According to r2SCANh, Ni3Ta (space group P21/m) has a ΔH_f of -0.3 eV per atom. At the optB86b-vdW level, URu2Si2 (space group I4/mmm) (remark: in its own antiferromagnetic order) shows a net magnetization of 0.0 μ_B/atom. In experiments on InTiPd2 (Fm-3m), a = 6.365 Å. According to DFT-PBE, InTiPd2 (space group Fm-3m) has a cell length a of 6.456 Å. At the G0W0 from HSE06 level, Cd4P2I3 (space group Pbca) (based on the r²SCAN-rVV10 crystal structure) shows a computed smallest valence-to-conduction band separation at the same k-point of 2.67 eV. Measurements on GdNO5H2 (P21) find a volume of 10.11 Å³/atom (296 K, diffraction). At the r2SCAN+rVV10 level, GdNO5H2 (space group P21) shows an atomic volume of 10 Å³/atom. Measurements on TiSr2O4 (I4/mmm) find a band gap of 3.5 eV (powder, UV-Vis against BaSO4). At the HLE17 level, Ruddlesden-Popper TiSr2O4 (space group I4/mmm) (structure from r2SCAN relaxation) shows a computed E_g of 2.1 eV. Experimentally, CeO2 (Fm-3m) has a C44 of 60 GPa (Brillouin scattering). At the optB86b-vdW level, ceria (CeO2) shows an elastic tensor component C33 of 341 GPa, an elastic tensor component C44 of 55.3 GPa and an elastic tensor component C66 of 55.3 GPa. When Ga2CoO4 (Fd-3m) is measured, the optical gap is 3.55 eV (single crystal, melt-grown bulk, ellipsometry). According to r2SCANh, Ga2CoO4 (space group Imma) (structure optimized with r2SCAN+U) has a computed E_g of 2.1 eV. Experiment gives ZnAl2O4 (Fd-3m) a bulk modulus of 211 GPa (polycrystal). According to DFT-r2SCAN, ZnAl2O4 spinel (space group Fd-3m) has a B_0 of 213 GPa. Experimentally, Na2Ta4O11 (R-3c) has a = 6.198 Å (natrotantite). According to revTPSS, Na2Ta4O11 (space group R-3c) has a cell length a of 6.225 Å and a lattice constant c of 36.880 Å. As measured, PbFeO4B (Pnma) has a volume of 12.43 Å³/atom (diffraction). At the AM05 level, PbFeO4B (space group Pnma) shows an atomic volume of 12 Å³/atom. At the DFT-r2SCAN level, KSi2P3 (space group C2/c) shows a ΔH_f of -0.4 eV per atom. At the optB88-vdW level, cubic Rb2TeBr6 shows a ΔH_f of -1.1 eV per atom. When ZnErCsTe3 (Cmcm) is measured, the band gap is 2.12 eV (orthorhombic, approximate). According to HSE06, corrected for spin-orbit coupling, ZnErCsTe3 (space group Cmcm) (remark: 4f levels left out) has a computed smallest valence-to-conduction band separation at the same k-point of 1.91 eV. Experimentally, NiS2 (Pa-3) has a = 5.67 Å (pyrite type). At the optB88-vdW level, pyrite-type NiS2 (space group Pa-3) shows a cell length a of 5.658 Å. According to MACE-MPA-0 (a learned potential that was trained on PBE), at its own relaxed structure and not DFT's, L21 AlZrNi2 has a ΔH_f of -0.6 eV per atom. In experiments on CrCuO2 (R-3m), the ordered moment is 2.8 μB (single crystal, for Cr, 5 K, neutron diffraction). At the r2SCAN+D4 level, CrCuO2 (space group R-3m) shows a spin moment at the Cr site of 2.40 μB. As measured, AlOCl (Pmmn) has a formation enthalpy of -794.8 kJ/mol (powder, 298 K, solution calorimetry). According to HSEsol, AlOCl (space group Pmmn) has a ΔH_f of -2.6 eV per atom. At the RPBE level, cubic BaZrO3 (space group Pm-3m) (remark: the highest of several) shows a Γ-point LO phonon wavenumber of 638 1/cm. At the r2SCAN+rVV10 level, C15 Co2Zr (space group Fd-3m) shows a net magnetization of 0.7 μ_B/atom. As measured, SnCdP2 (I-42d) has a band gap of 1.17 eV (chalcopyrite, direct, lowest interband transition A). At the r2SCAN+D4 level, chalcopyrite SnCdP2 shows a computed E_g of 0.8 eV. Experimentally, LaFeO3 (Pnma) has a saturation moment per atom of 0.0088 μB (orthorhombic perovskite, single crystal, in a saturating field, weak ferromagnetic moment of canted antiferromagnet). At the BEEF-vdW level, orthorhombic LaFeO3 (space group Pnma) (remark: in its own antiferromagnetic order) shows a net magnetization of 0.0 μ_B/atom. As measured, Dy2S3 (Pnma) has a volume of 21.40 Å³/atom (diffraction). At the HSE06+D3 level, α-Dy2S3 shows an atomic volume of 20 Å³/atom. At the AM05 level, Li2WO6Te (space group P21/c) shows a cell length a of 5.374 Å, a unit cell dimension b of 13.072 Å, a lattice constant c of 8.555 Å and a ∠(a, c) of 125.14 °. According to DFT (LDA), Co3Lu (space group R-3m) has a ΔH_f of -0.3 eV per atom. Measurements on Cu2Mg (Fd-3m) find a formation enthalpy of -35.1 kJ/mol (cubic, 298 K). At the RPA level, C15 Cu2Mg (structure from r2SCAN relaxation) shows a ΔH_f of -0.1 eV per atom. According to r2SCAN, corrected for spin-orbit coupling, BiBa6B3S12 (space group P21/c) has a computed E_g of 2.5 eV. Experiment gives V2O5 (Pmmn) a formation enthalpy of -370.6 kcal/mol, or -2.296 eV/atom (298.15 K). At the vdW-DF3-opt2 level, α-V2O5 shows a ΔH_f of -2.4 eV per atom. According to r2SCAN with independent particles and G0W0's gap, Li2GeO3 (space group Cmc21) (on the r2SCAN structure) has an ε_∞ of 2.62. In the lab, Gd2Ba3P4S16 (Pbcn) shows a volume of 24.87 Å³/atom (293 K, diffraction). At the vdW-DF2 level, Gd2Ba3P4S16 (space group Pbcn) shows an atomic volume of 27 Å³/atom. Experiment gives BaSe (Fm-3m) a zone-centre TO phonon of 100 cm⁻¹. According to PET-OMAD, harmonic, on a structure that the potential relaxed and DFT didn't, rock-salt BaSe (space group Fm-3m) has an ω_TO(Γ) of 106 1/cm. At the BEEF-vdW level, α-NiS (space group P63/mmc) (remark: in its own antiferromagnetic order) shows a net magnetization of 0.0 μ_B/atom.